{"compound": "Sc3AsTe2", "space_group": "C2/m, monoclinic", "method": "PBEsol", "specific surface energy of the easiest face in its most favourable termination [J/m²]": 0.54, "work function ϕ of the energetically favoured termination of the easiest-to-form crystal face [eV]": 3.56}
{"compound": "ramsdellite TiO2", "space_group": "Pnma", "system": "(101) surface", "method": "r2SCAN", "valence band maximum below the vacuum level [eV]": 7.93, "measured": "TiO2 (I41/amd): ionisation energy 8.07 eV ((101) face, photoelectron spectroscopy)"}
{"compound": "Bi11In20AsSe48", "space_group": "F222", "method": "HSEsol", "calculated electronic band gap [eV]": 1.18}
{"compound": "MgHfAu4", "space_group": "C2/m, monoclinic", "system": "(11-2)-oriented surface", "method": "r2SCAN", "workfunction [eV]": 4.57}
{"compound": "Pt3Sb4Se2", "space_group": "P31m, trigonal", "method": "r²SCAN+rVV10", "enthalpy of formation [eV atom⁻¹]": -0.38}
{"compound": "Lu2RuSn2", "space_group": "C2/m, monoclinic", "method": "r2SCAN", "enthalpy of formation [eV atom⁻¹]": -0.62}
{"compound": "Sr4Ir3O10", "space_group": "P21/c", "method": "r2SCAN", "enthalpy of formation [eV atom⁻¹]": -1.97}
{"compound": "HfMoSi", "space_group": "Pnma", "method": "r2SCAN", "elongation of the Wulff polyhedron": 1.04, "flatness of the Wulff polyhedron": 1.003, "percentage area of the main crystallographic form in the equilibrium habit [%]": 35, "area-weighted mean surface energy from the Wulff construction [J/m²]": 2.46, "nanoparticle formation energy (size 5 nm) [eV atom⁻¹]": -0.419, "Wulff shape sphericity Ψ": 0.94}
{"compound": "V3AsO", "space_group": "Cmcm, orthorhombic", "method": "r2SCAN", "enthalpy of formation [eV atom⁻¹]": -1.09}
{"compound": "HgIn4As4Se", "space_group": "R3m, rhombohedral", "system": "neutral V(Se) defect, Se-rich conditions", "method": "r²SCAN+rVV10", "defect formation energy [eV]": 1.88}
{"compound": "Y8Ni8CuBi7", "space_group": "F-43m, cubic", "method": "r2SCAN", "bulk modulus [GPa]": 87}
{"compound": "Ti3NiZn2", "space_group": "P4mm, tetragonal", "system": "(103)-oriented surface, without spin polarization", "method": "r²SCAN+rVV10", "surface energy σ [J/m²]": 2.30}
{"compound": "CuSbAs2", "space_group": "I-42d, tetragonal", "system": "(112)-oriented surface", "method": "RPBE", "remark": "on the As side of (112), next to As", "dissociative adsorption barrier of gas-phase CO2 (RPBE) [eV]": 1.997, "DFT-RPBE energy of side-by-side CO2 dissociation products [eV]": 1.59, "transition-state energy ETS for dissociative adsorption of CO2 with the RPBE functional [eV]": 2.00}
{"compound": "Ti5NbC3", "space_group": "C2/m, monoclinic", "method": "r2SCAN", "calculated density [g/cm^3]": 5.09, "decomposition energy (negative if stable) [meV per atom]": 61, "cohesive energy [eV atom⁻¹]": 6.55, "electronic DOS g(EF) [per eV per atom]": 0.72}
{"compound": "HgIn4Te2Se", "space_group": "P2/m, monoclinic", "system": "neutral V(Se) defect", "method": "r²SCAN+rVV10", "vacancy-induced Δμ_tot [Bohr magnetons]": 0.00}
{"compound": "Ba3Nb16O23", "space_group": "Cmmm, orthorhombic", "method": "r2SCAN", "calculated density [g/cm^3]": 6.90, "decomposition energy (negative if stable) [meV per atom]": -6, "cohesive energy [eV atom⁻¹]": 6.78, "electronic DOS g(EF) [per eV per atom]": 0.17}
{"compound": "CaAg6Si2", "space_group": "P4/mmm", "method": "PBEsol", "modulus of rigidity [GPa]": 31, "modulus of elasticity [GPa]": 84}
{"compound": "CrV2O5", "space_group": "C2/c", "method": "HSE06", "magnetization M [μB per atom]": 0.00}
{"compound": "Sr4SnO6", "space_group": "R-3c", "system": "(11-20) surface", "method": "r2SCAN", "valence band maximum below the vacuum level [eV]": 4.15}
{"compound": "Na3Sn4S8", "space_group": "C2/m", "method": "r²SCAN+rVV10", "bulk modulus [GPa]": 48}
{"compound": "2H-AgGaO2", "space_group": "P63/mmc", "method": "HSE06", "calculated electronic band gap [eV]": 2.09, "measured": "AgGaO2 (β, cristobalite type): band gap 2.18 eV"}
{"compound": "V4C", "space_group": "I41/amd, tetragonal", "system": "C(i) defect", "method": "r2SCAN", "C binding energy (one added atom) [eV]": 0.47, "ΔV on adding one C atom [Å3]": 4.6, "change in total magnetization of the cell upon insertion of one C atom [Bohr magnetons]": 0.00}
{"compound": "PbCu2O2", "space_group": "C2/c, monoclinic", "method": "r²SCAN+rVV10", "enthalpy of formation [eV atom⁻¹]": -0.81}
{"compound": "CaNi3ZnAl", "space_group": "P2/m, monoclinic", "method": "r2SCAN", "calculated density [g/cm^3]": 5.79, "decomposition energy (negative if stable) [meV per atom]": 43, "cohesive energy [eV atom⁻¹]": 3.86, "electronic DOS g(EF) [per eV per atom]": 0.53}